According to HSE06, BaSnF6 (space group R-3m) (-1% uniaxial strain along [11-20]) has a calculated band gap of 7.6 eV.
At the HISS level, ScNi$_4$Cd (space group F$\bar{4}$3m, cubic) shows a calculated band gap of 0.0 eV.
According to HSE06, B$_7$NP$_6$ (space group I$\bar{4}$m2, tetragonal) (uniaxially strained by -3.6% along [001]) has a calculated band gap of 1.1 eV.
According to B3LYP, AlSCl (space group P3m1, trigonal) has a calculated band gap of 5.5 eV.
At the HSE06 level, WZrTe$_4$ (space group R3m, rhombohedral) shows a calculated band gap of 0.0 eV.
According to B3LYP, Ga3AlP2Sb2 (space group Cmm2) (+4.5% uniaxial strain along [001], other dimensions held) has a calculated band gap of 0.8 eV.
At the HSE06 level, La2CdO2 (space group I4/mmm) shows a calculated band gap of 0.0 eV.
According to SCAN+rVV10, Sc$_3$PdC (space group I4/mcm, tetragonal) has a calculated band gap of 0.0 eV.
At the B1WC level, MgCN$_2$ (space group R$\bar{3}$m, rhombohedral) shows a calculated band gap of 5.0 eV.
At the HSE06 level, ordered In$_{0.25}$Ga$_{0.75}$As$_{0.25}$Sb$_{0.75}$ (space group R3m, rhombohedral) (-1.5% (0001) biaxial strain) shows a calculated band gap of 0.0 eV.
Experiment gives Ru (phase not stated) a band gap of 0 eV (a metal, no gap). At the WC+SOC level, Ru (space group R$\bar{3}$m, rhombohedral) shows a calculated band gap of 0.0 eV.
According to GW (G0W0 from PBEsol), BaSb$_2$O$_6$ (space group C2/m, monoclinic) has a calculated band gap of 3.9 eV.
According to OFR2, ZnTlAs$_3$O$_6$ (space group R3, rhombohedral) has a calculated band gap of 2.6 eV.
At the optB88-vdW level, Re3S3Se2Te (space group Cm) shows a calculated band gap of 0.0 eV.
At the MGGAC level, Au$_2$GeSTe$_2$ (space group P3m1, trigonal) (at the lattice parameters of In$_2$GeSTe$_2$) shows a calculated band gap of 0.0 eV.
At the HSE06 level, Ti$_2$Nb$_2$Ru (space group I4/mmm, tetragonal) shows a calculated band gap of 0.0 eV.
As measured, FeNi2Se4 (C2/m) has a band gap of 0 eV (metallic, no gap). According to PBEsol, FeNi$_2$Se$_4$ (space group C2/m, monoclinic) (remark: doubtful: it relaxed to a cell whose proportions differ from the given one's by over 8%) has a calculated band gap of 0.0 eV.
According to rev-vdW-DF2, ordered Ba$_{0.5}$Sr$_{0.5}$PtGe$_3$ (space group Amm2, orthorhombic) has a calculated band gap of 0.0 eV.
Measurements on unstrained Ca3WO6 (P21/c) find a band gap of 3.6 eV (powder, diffuse reflectance). At the PBEsol level, Ca3WO6 (space group P21/c) (-1.2% biaxial strain in the (100) plane) shows a calculated band gap of 3.2 eV.
In experiments on unstrained As2Te3 (amorphous), the optical gap is 0.83 eV (298 K, Tauc gap). According to rVV10, beta-As$_2$Te$_3$ (uniaxially strained by -4.5% along [0001], zero transverse strain) has a calculated band gap of 0.0 eV.
At the LDA level, Pd$_2$B (space group Pnnm, orthorhombic) (uniaxially strained by -1% along [001]) shows a calculated band gap of 0.0 eV.
According to rev-vdW-DF2, ordered Mg$_{0.25}$Cd$_{0.5}$Hg$_{0.25}$S (space group I$\bar{4}$2m, tetragonal) (+1% (001) biaxial strain) has a calculated band gap of 1.0 eV.
At the HSE06 level, Mg$_2$Ge$_2$PN$_3$ (space group C2, monoclinic) shows a calculated band gap of 2.4 eV.
According to HSE06, PbCd$_4$Se$_5$ (space group Imm2, orthorhombic) ([100], [010] shear strain component = +1.8%) has a calculated band gap of 1.9 eV.
At the PBE0 level, CdSiN2 (space group I-42d) (-0.75% biaxial strain in the (001) plane) shows a calculated band gap of 3.8 eV.
At the B1WC level, Na$_3$TeF (space group Pm$\bar{3}$m, cubic) (at 2 GPa) shows a calculated band gap of 3.5 eV.
Experiment gives InN (zincblende, F-43m) at ambient pressure a band gap of 0.61 eV (direct). According to PBEsol, cubic InN (at 5 GPa) has a calculated band gap of 0.0 eV.
According to GW (G0W0 from r²SCAN), ordered LiCl$_{0.5}$I$_{0.5}$ (space group I$\bar{4}$2d, tetragonal) (-3% (001) biaxial strain) has a calculated band gap of 7.1 eV.
At the r2SCAN level, ordered Sn$_{0.375}$Ge$_{0.375}$Si$_{0.25}$ (space group P3m1, trigonal) shows a calculated band gap of 0.0 eV.
According to r2SCAN, Ca6PtAg (space group Amm2) (+2.25% uniaxial strain along [010]) has a calculated band gap of 0.0 eV.
When In0.5Ga0.25Al0.25P (alloy, F-43m) is measured, the band gap is 2.25 eV (disordered alloy, at direct-indirect crossover composition). According to HSE06, ordered In$_{0.5}$Ga$_{0.25}$Al$_{0.25}$P (space group I$\bar{4}$, tetragonal) has a calculated band gap of 2.3 eV.
At the HSE06 level, CaRhZn$_2$ (space group R3m, rhombohedral) shows a calculated band gap of 0.0 eV.